First-principles data

DD-r²SCANH with spin-orbit coupling predicts that CuSe2Br in No. 14 has an excess of the least direct gap over the band gap by DD-r2SCANH of 0.04 eV. r²SCAN+rVV10 predicts that CaBi2Se4 in No. 119 has a formation energy of -0.86 eV per atom. at 0 K, r²SCAN gives Ba3Ti3O6(BO3)2 in No. 157 a largest clamped Pockels coefficient r of 27.09 pm/V, a largest clamped n³r of 258.9 pm/V and a clamped n³r over the permittivity along the field in the best direction of 11.49 pm/V. DFT-HSE06 gives SbSeBr in No. 62 a calculated band gap of 1.92 eV. Measurements on it find a band gap of 1.84 eV (SbSI type). DFT-r2SCAN predicts that PbLaLuS4 in No. 62 has a formation energy of -1.91 eV per atom. DFT-HSE06 predicts that Rb2AuICl6 in No. 65 has a calculated band gap of 1.28 eV. DFT-PBEsol gives K2CaRhSi in No. 129 (compare: mixture) a volume in PBEsol of 37.22 Å³ per atom and a formation energy in PBEsol of -0.468 eV per atom. DFT-r2SCAN gives LaMgSnH in P-6m2 a density of 5.51 g/cm³ and a cohesive energy of 3.49 eV/atom. DFT-r2SCAN gives Be in P63/mmc a density of 1.83 g/cm³, an energy above competing phases of 76 meV/atom, a cohesive energy of 3.72 eV/atom and a states at Fermi level of 0.06 per eV per atom. As measured, Be (hcp, P63/mmc) has a cohesive energy of 3.32 eV per atom (0 K). As measured, Be (α, P63/mmc) has a density of 1.85 g/cm³. r²SCAN+rVV10 predicts that LiMnAs in P4/nmm has a largest atomic moment of 4.01 μB, a magnetisation of 0.00 T and a lead of parallel spins over the best other order of -435 meV per magnetic atom. As measured, LiMnAs (P4/nmm) has an ordered moment of 3.72 μB (for Mn, at 1.6 K, by neutron diffraction, on a powder). DFT-r2SCAN predicts that ThAu2Ge2 in No. 139 has a volume of 20.4 Å³ per atom. DFT-r2SCAN gives Y2Ti3WO12 in P21/c a static dielectric constant of 53.8.